[PET-OMat-S (machine-learned potential)] Ir3PtCo2 in P3m1: volume = 14 Å³ per atom
[GGA-PBEsol] CsGdS2 in R-3m: volume = 29 Å³ per atom [measured: volume 29.41 Å³/atom (293 K, diffraction)]
[HSE] D022 tantalum trialuminide: volume = 16 Å³ per atom [measured: volume 15.75 Å³/atom (293 K, diffraction)]
[GGA-PBEsol] CrFe2Co in I-4m2 (remark: doubtful): volume = 10 Å³ per atom
[HSE] CsRbH2Te2 in Pm, 1 + 1 superlattice: volume = 39 Å³ per atom
[GGA-PBEsol] monoclinic Nb2InScO8 in #3, (1,1) superlattice: volume = 12 Å³ per atom
[GGA-PBEsol] cubic GaIn3Pt2 in #224: volume = 21 Å³ per atom
[r²SCAN] orthorhombic GaAlPt2Rh in #65, (2,2) superlattice: volume = 15 Å³ per atom